Calculations on Zn₂In₂S₅ (R3m, rhombohedral) with PBE0 yield a calculated minimum direct band gap of 1.42 eV. Measurements on it find a band gap of 2.65 eV (IIIa, 77 K, direct, E perpendicular to c, reflection).
With G0W0@HSE06, we obtain for defect chalcopyrite ZnGa2S4 (I-4) (on the r2SCAN structure) a calculated minimum direct band gap of 4.21 eV.
Calculations on SrCd₂Sb₂ (P3̄m1, trigonal) (at the r2SCAN+rVV10 geometry) with QSGW with the vertex yield a calculated minimum direct band gap of 0.79 eV.
With DD-RSH-CAM, we obtain for Ca₁₂Al₁₄O₃₃ (I4̄, tetragonal) (geometry optimized with r2SCAN) a calculated minimum direct band gap of 5.17 eV. As measured, Ca12Al14O33 (I-43d) has a band gap of 6.5 eV (undoped insulator, to cage conduction band).
Calculations on chalcopyrite CuInTe₂ (at the r2SCAN+rVV10 geometry) with PBE0 yield a calculated minimum direct band gap of 1.60 eV. Experimentally, CuInTe2 (I-42d) has a band gap of 1.0 eV.
With PBE0, we obtain for orthorhombic LiGaS₂ (geometry optimized with r2SCAN) a calculated minimum direct band gap of 4.94 eV. In the lab, it shows a band gap of 4.15 eV.
With HSE06+D3, we obtain for wolframite-type MgMoO₄ a calculated minimum direct band gap of 4.12 eV. Experiment gives MgMoO4 (C2/m) a band gap of 4.97 eV (single crystal, optical absorption edge).
Calculations on LiSrAl₃N₄ (P1̄, triclinic) (geometry optimized with r2SCAN) with r²SCAN0 yield a calculated minimum direct band gap of 5.45 eV.
Calculations on NdAlO₃ (R3̄c, rhombohedral) with PBE0 (remark: 4f levels left out) yield a calculated minimum direct band gap of 6.61 eV.
Calculations on InAlP2 (I-42d) (on the r2SCAN structure) with LAK yield a calculated minimum direct band gap of 2.41 eV. In the lab, Al0.5In0.5P (alloy, F-43m) shows a smallest direct gap of 2.61 eV (film, 6e+17 carriers per cm³, p-type cladding layer in laser structure, photoreflectance).
With r²SCAN-L, we obtain for YbCl₂ (Pbca, orthorhombic) a calculated minimum direct band gap of 1.21 eV.
With r²SCAN0, we obtain for tetragonal LaOCl (geometry optimized with r2SCAN) a calculated minimum direct band gap of 6.75 eV.
Calculations on Ca(OH)2 (P-3m1) with HSE06 hybrid DFT yield a calculated minimum direct band gap of 5.88 eV.
With B3LYP, we obtain for spinel Sn₃N₄ (Fd3̄m, cubic) a calculated minimum direct band gap of 1.69 eV. Experiment gives it a band gap of 1.55 eV (γ, spinel).
With r²SCAN0, we obtain for paratellurite (TeO₂) a calculated minimum direct band gap of 5.34 eV. As measured, it has a smallest direct gap of 3.79 eV (alpha-TeO2 (paratellurite), powder, diffuse reflectance spectroscopy).
With LC-ωPBE, we obtain for SrMgF₄ (P2₁, monoclinic) (geometry optimized with r2SCAN) a calculated minimum direct band gap of 14.80 eV.
Calculations on MnBr₂ (P3̄m1, trigonal) with r²SCAN+U+rVV10 yield a calculated minimum direct band gap of 3.67 eV. In the lab, MnBr2 (P-3m1) shows a band gap of 4.4 eV (film, 1 layer, 1.7 K, scanning tunnelling spectroscopy).
Calculations on perovskite SmCrO₃ with revTPSS (remark: 4f levels left out) yield a calculated minimum direct band gap of 1.88 eV.
Calculations on RbCu₂VS₄ (Ama2, orthorhombic) (geometry optimized with r2SCAN) with G0W0@r²SCAN yield a calculated minimum direct band gap of 2.09 eV. When it is measured, the band gap is 1.45 eV (optical measurement).
With HSEsol, we obtain for EuCdGeS₄ (Ama2, orthorhombic) a calculated minimum direct band gap of 2.05 eV. In experiments on it, the band gap is 2.5 eV.
Calculations on Ba₃Dy₂P₄S₁₆ (Pbcn, orthorhombic) with DFT (PBEsol) (remark: 4f levels left out) yield a calculated minimum direct band gap of 2.27 eV.
Calculations on delafossite CuAlO2 (R-3m) with r²SCANh yield a calculated minimum direct band gap of 3.67 eV.
With G0W0@r²SCAN, plus r²SCAN's shift by spin-orbit coupling, we obtain for Rb₃Ta₂AsS₁₁ (Cc, monoclinic) (at the r2SCAN+rVV10 geometry) a calculated minimum direct band gap of 3.36 eV. Experimentally, it has an optical gap of 2.21 eV (powder, electronic absorption spectroscopy).
Calculations on TlTaS₃ (Pnma, orthorhombic) with optB88-vdW yield a calculated minimum direct band gap of 0.52 eV. When it is measured, the band gap is 0.78 eV (chain structure of edge-sharing double octahedra, powder, optical measurement).
Calculations on CaNb2O6 (Pbcn) with revTPSS yield a calculated minimum direct band gap of 3.89 eV.
With LC-ωPBE, we obtain for rock-salt SrTe (Fm-3m) (on the r2SCAN+rVV10 structure) a calculated minimum direct band gap of 7.86 eV. When SrTe (Fm-3m) is measured, the smallest direct gap is 3.6 eV (optical spectroscopy).
With B3LYP, we obtain for CsBi3Se5 (Pnma) (on the r2SCAN+rVV10 structure) a calculated minimum direct band gap of 1.99 eV.
With B3LYP, we obtain for α-CsCl (Pm3̄m, cubic) (at the r2SCAN+rVV10 geometry) a calculated minimum direct band gap of 7.04 eV. Experiment gives it a band gap of 8.2 eV.
With PBE0, we obtain for trigonal SbI₃ (at the r2SCAN+rVV10 geometry) a calculated minimum direct band gap of 3.25 eV. Experimentally, SbI3 (R-3) has a band gap of 2.3 eV.
Calculations on tetragonal BiOCl (P4/nmm) (on the r2SCAN+rVV10 structure) with r²SCAN0 yield a calculated minimum direct band gap of 5.12 eV. When it is measured, the smallest direct gap is 3.5 eV (298 K, optical absorption).
Calculations on euclase (BeAlSiO₄(OH)) with r2SCAN meta-GGA yield a calculated minimum direct band gap of 6.49 eV.
With r²SCAN+rVV10, corrected for spin-orbit coupling, we obtain for CsInTe₂ (C2/c, monoclinic) a calculated minimum direct band gap of 1.70 eV.